Crystal  Symmetry  System  Theory  Remark  net spin moment [μ_B/atom]  experiment
NiMnP (010) surface  Pnma  slab thickness = 6.9 Å  DFT-LDA  -  0.96  -
Ti2NbVO8  C222  -  GGA-PBEsol  -  0.16  -
Ni2FeMn  Pmmm  -  GGA-PBEsol  not the ground state  1.21  -
FeLiAs (100) surface  P4/nmm  slab thickness = 7.6 Å  GGA-PBEsol  -  0.54  -
L10 FePt (110) surface  P4/mmm  slab thickness = 7.6 Å  GGA-PBEsol  -  1.70  -
MoCrW4N6  P1  -  GGA-PBE  -  0.17  -
TiGeSi2C2Sn2  P3m1  -  GGA-PBEsol  -  0.29  -
NbHf2TiO8  Pmmm  -  rSCAN  -  0.04  -
CrMoSr2O6  P4/mmm  -  GGA-PBE  not the ground state  0.20  -
Co3Ag  I4/mmm  (100) surface, 3.7 Å film  GGA-PBE  -  1.29  -
HfVS4  P2/m  sheet, 1 layer  DFT-LDA  -  0.14  -
CoCr  -  thin film exposing the (110) face, ≈9-Å-thick layer, film plane {100} in the underlying cubic frame, outermost Cr exchanged for Mn  GGA-PBEsol  doubtful  0.58  -
VTaSnS6  P312  free-standing 2D crystal, 1L  r2SCAN meta-GGA  -  0.22  -
NbMnP2 (10-10) surface  P-3m1  slab thickness = 5.7 Å  GGA-PBE  -  0.85  -
FeMn  Pm-3m  -  r2SCAN meta-GGA  -  3.17  -
hexagonal FeGe  P6/mmm  -  GGA-PBE  -  0.68  FeGe (cubic B20, P213): saturation moment per atom 0.5 μB